Calculated properties

| formula | symmetry | system | functional | remark | result | lab value |
|---|---|---|---|---|---|---|
| Ge3C2 | Cm | - | DFT-LDA | - | density of states within about 0.4 eV of the Fermi level 0.106 states/eV per atom | - |
| CoB | Pnma | (001) surface, 5.8 Å film | RPBE | - | density of states within about 0.2 eV of the Fermi level 0.820 states/eV per atom | - |
| ordered W0.5Mo0.5O2 | Cm | atomically thin sheet, 2-layer slab | PET-OMAD-S+D3(BJ) (machine-learned potential) | - | cleavage energy 0.61 J/m² | - |
| EuS | Fm-3m | - | DFT (PBEsol) | - | volume 23.3 Å³ per atom | volume = 26.58 Å³/atom (diffraction) |
| Na2ReI3Br3 | - | atomically thin sheet | DFT (PBEsol) | - | mean distance to the nearest neighbour 2.677 Å; height between the outermost atoms 3.403 Å; lattice constant a 7.262 Å; lattice constant b 7.323 Å; mean distance from I to its nearest neighbour 2.718 Å; mean distance from Br to its nearest neighbour 2.522 Å | - |
| KPb2 | Fd-3m | - | DFT (PBE) | - | volume 37.0 Å³ per atom | KPb2 (P63/mmc): volume = 34.44 Å³/atom (diffraction) |
| MgCd2C3N6 | C2/m | - | DFT-LDA | - | calculated smallest direct gap 2.413 eV | - |
| alpha-MoSi2 | I4/mmm | (110) surface, 9.0 Å film | DFT-LDA | - | calculated band gap 0.00 eV | - |
| ordered InSe0.5S0.5 | P63mc | atomically thin sheet, 2-layer slab | HSE06@PBE | - | calculated smallest direct gap 1.942 eV | - |
| NiFe | - | slab model of the (110) surface, thickness ≈ 9 Å, indexed as {100} in the underlying cubic cell, Ru substituted for the outermost Fe | DFT (PBE) | - | mean distance to the nearest neighbour 2.494 Å; height between the outermost atoms 7.354 Å; distance from a replaced site to the nearest atom of the rest of the film 2.527 Å | - |
| HfVSi | P4/nmm | (100) face, slab thickness = 9.1 Å | r²SCAN+rVV10 | doubtful: it includes the strain energy of another functional's geometry | surface energy 3.03 J/m² | - |
| SiS2 | P42/nmc | atomically thin sheet, 3-layer slab | RPBE+D3 | - | ionization energy 5.54 eV | - |
| SrHfO3 | Imma | F substituting for O (4-fold site), 8.33% F | r²SCAN+rVV10 | - | calculated widest gap near the Fermi level 4.604 eV; calculated gap between filled and empty levels 0.000 eV | undoped SrHfO3 (cubic perovskite, Pm-3m): band gap = 6.1 eV |
| SnGe2N4 | P21/m | - | DFT (PBEsol) | doubtful | static dielectric constant 13.2 | - |
| HfTi2SnO8 | Imm2 | - | RPBE | - | hole mass (harmonic mean over directions) 2.198 m_e; energy of mixing from HfTi3O8 and HfSn3O8 in the Immm structure 16.92 meV/atom | - |
| wurtzite GaN | P63mc | (10-10) surface, 11.0 Å film | MACE-MPA-0 (machine-learned potential) | - | surface energy 1.50 J/m² | - |
| ScSbSeTe2 | - | atomically thin sheet | WC | - | electron affinity 4.70 eV | - |
| YAlO3 | R-3c | - | HSE06 hybrid DFT | - | calculated band gap 6.84 eV | - |
| ZnSiCl6 | - | atomically thin sheet | DFT-LDA | - | ionization energy 7.56 eV | - |
| Sb4Sn7Ge | P2 | - | PET-OMAD-S (machine-learned potential) | - | highest zone-centre vibration of the computed cell 146.4 cm⁻¹ | - |
| RuPtAl2 | Fm-3m | Ga substituting for Al, 25% Ga | LAK | - | density of states within about 0.4 eV of the Fermi level 0.318 states/eV per atom | - |
| Hf3Co2Ge3 | Cmcm | (001) surface, 13.2 Å film | DFT (PBEsol) | - | mean distance to the nearest neighbour 2.487 Å; distance between the film's outermost nuclei 12.00 Å; shortest distance between two atoms 2.310 Å | - |
| β-Si3N4 | P63/m | (0001) face, slab thickness = 7.3 Å | PBE+D3(BJ) | doubtful: it includes the strain energy of another functional's geometry | surface energy 3.07 J/m² | Si3N4 (phase not stated): mean surface energy = 1.8 J/m² (clean powder) |
| cubic perovskite RbMgF3 | Pm-3m | - | SevenNet-0 (machine-learned potential) | - | volume 14.1 Å³ per atom | - |